Computed values

| formula | space group | system | method | remark | result | experiment |
|---|---|---|---|---|---|---|
| Ca2ZnAs2 | Cmc21, no. 36 | temp. 600 K | r2SCAN | - | wavenumber below which modes carry 50% of the heat in a polycrystal with 100 nm grains 56 1/cm; wavenumber below which modes carry 90% of the heat in a polycrystal with 100 nm grains 153 1/cm | - |
| Na3BO3 | P21/c | - | r2SCAN | - | one-dimensional rms displacement of Na atoms at 298 K 0.116 angstrom; one-dimensional rms displacement of B atoms at 298 K 0.089 angstrom; one-dimensional rms displacement of O atoms at 298 K 0.113 angstrom | - |
| Mg2FeSbO6 | R3 | - | r2SCAN+U and HSE06 | signs depend on the cell's orientation | piezoelectric stress coefficient e11 0.02 C m⁻²; piezoelectric stress coefficient e14 0.06 C m⁻²; piezoelectric stress coefficient e15 0.40 C m⁻²; piezoelectric stress coefficient e22 0.25 C m⁻²; piezoelectric stress coefficient e31 -0.11 C m⁻²; piezoelectric stress coefficient e33 0.49 C m⁻² | - |
| Sr2Cu2ZnO2Se2 | I4/mmm, no. 139 | - | r2SCAN+SOC | The undoped crystal's own electrons and holes change the coefficient by 10 μV/K or more up to 10¹⁸ per cm³ at 900 K, and the second set's often at heavier doping and lower temperature too. Those values hang on the gap, and on giving electrons and holes the same relaxation time. r2SCAN usually makes a gap too narrow. HSE06 gives these bands a gap of 1.86 eV | S_undoped(600 K) -689 μV/K; S_undoped(900 K) -454 μV/K | - |
| CuPt2S4 | P2/m, no. 10 | temp. 300 K | r2SCAN | - | cubic force at classical thermal amplitudes (% of harmonic) 14; 4ph percentage of the scattering rate of heat-carrying modes 11; 100 × κC/(κP + κC) 1 | - |
| half-Heusler LiZnP | - | - | r2SCAN | - | V/N 15 A^3/atom | volume = 16.08 Å³/atom (diffraction) |
| RbC2O2 | C2/m, no. 12 | - | r2SCAN | - | one-dimensional rms displacement of Rb atoms at 298 K 0.159 angstrom; one-dimensional rms displacement of C atoms at 298 K 0.144 angstrom; one-dimensional rms displacement of O atoms at 298 K 0.170 angstrom | - |
| SrMn2Sb2 | P-3m1, no. 164 | - | r2SCAN+rVV10 | - | specific heat cv at 298 K 0.273 J g⁻¹ K⁻¹ | - |